* PdNiIn$_2$ (Fm$\bar{3}$m): r2SCAN meta-GGA lowest ω$_{opt}$(Γ) (< 0 if imaginary) 96.97 cm-1
* Sr$_3$CaS$_3$O (P4/mmm): SG4 transverse sound velocity v$_t$ of the polycrystalline aggregate 3.273 km s⁻¹, Debye temperature from elastic wave velocities 375.1 K
* beta-Ge3N4 (P63/m), -3% biaxial strain in the (10-10) plane: M05-2X calculated electronic band gap 7.31 eV
* W2RuN (P-6m2): MS-PBEl ΔE$_f$ 0.01 eV atom⁻¹
* Cs2ThBr6 (P-3m1): MGGAC (remark: doubtful) directional harmonic mean hole mass ⟨1/m$_h$*⟩⁻¹ 1.703 m_0
* MgSn8 (I4/mmm): PET-OMat-S (machine-learned potential) (remark: without LO-TO splitting) highest Γ-point phonon frequency 150 cm-1
* HfWSe$_4$ (C2/m): r2SCAN+rVV10 average DOS within approximately ±0.2 eV of the Fermi level 0.524 states/eV per atom
* SrAgBi (I4$_1$md), under 4 GPa pressure: HSE06 hybrid DFT V/N 29.3 Å^3/atom; vs measured: SrAgBi (P63/mmc) at ambient pressure: volume 29.10 Å³/atom (diffraction)
* Mn$_3$Si$_4$ (I4/mmm): PBEsol+DMFT highest long-lived on-site d-electron moment in the paramagnetic (PM) phase 0.426 Bohr magnetons, maximum instantaneous local moment of a d shell 1.832 Bohr magnetons, m*/m$_{band}$ 1.365
* Mo$_4$Pt (R$\bar{3}$m): HSE06 hybrid DFT ΔE$_f$ 0.05 eV atom⁻¹
* LiBaTlSb2 (I-4m2): MS2 (remark: doubtful: it includes the strain energy of another functional's geometry) ΔE$_f$ -0.62 eV atom⁻¹
* AgCu$_2$Al$_4$ (Cmmm): HSE06 hybrid DFT calculated electronic band gap 0.00 eV
* LaThN2I (P21/m): HSE06 hybrid DFT calculated electronic band gap 2.99 eV
* FeNbF$_6$ (Fm$\bar{3}$m): DFT (PBEsol) elastic stiffness constant C$_{44}$ 13.68 GPa, max. atomic spin moment m$_s$ 3.455 Bohr magnetons, polycrystalline Poisson's ratio ν (Hill average) 0.349, longitudinal sound velocity v$_l$ (polycrystalline) 6.029 km s⁻¹, transverse sound velocity v$_t$ of the polycrystalline aggregate 2.900 km s⁻¹, Debye temperature from elastic wave velocities 385.8 K
* In3GaAlP5 (Cm): DFT (PBEsol) V/N 23.2 Å^3/atom
* strontium pyroantimonate (Imma): r2SCAN+rVV10 ΔE$_f$ -2.41 eV atom⁻¹
* LaPtTe (P$\bar{6}$m2): RPA@r2SCAN ΔE$_f$ -1.19 eV atom⁻¹
* HfVN$_2$ (I4$_1$/amd): DFT (PBEsol) (remark: not the ground state) average DOS within approximately ±0.2 eV of the Fermi level 0.712 states/eV per atom, degree of spin polarisation around E$_F$ 41.40 %, max. atomic spin moment m$_s$ 0.811 Bohr magnetons
* Ni$_4$CuAgAl$_6$ (C2/m): r2SCAN meta-GGA average DOS within approximately ±0.4 eV of the Fermi level 0.302 states/eV per atom, largest normal-mode wavenumber at the simulation cell's Brillouin-zone center 383.4 cm-1, ΔH$_{mix}$ relative to Ni$_2$CuAl$_3$ (Cmmm) and Ni$_2$AgAl$_3$ (Cmmm) 9.224 meV atom⁻¹
* CsIn$_2$ClBr$_2$ (I4/mmm): HSE06 hybrid DFT (remark: without LO-TO splitting) highest Γ-point phonon frequency 118 cm-1
* Ba$_2$ZrMnO$_6$ (Fm$\bar{3}$m): AM05+U+SOC (remark: not the ground state) max. atomic spin moment m$_s$ 3.089 Bohr magnetons, magnitude of the largest atomic orbital magnetic moment 0.023 Bohr magnetons
* Rb$_2$I$_2$BrCl (Cm), +1.12% [001]/[010] shear strain: DFT (PBEsol) calculated lowest direct band-gap energy E$_{dir}$ 2.049 eV
* CsSrBi (P4/nmm): DFT (PBEsol) calculated electronic band gap 0.83 eV
* Cd$_3$BiI$_3$ (Pm): r2SCAN meta-GGA directional harmonic mean hole mass ⟨1/m$_h$*⟩⁻¹ 0.131 m_0, G$_{VRH}$ 4.65 GPa, Young's modulus (Voigt–Reuss–Hill average) 12.35 GPa, polycrystalline Poisson's ratio ν (Hill average) 0.328, longitudinal sound velocity v$_l$ (polycrystalline) 1.889 km s⁻¹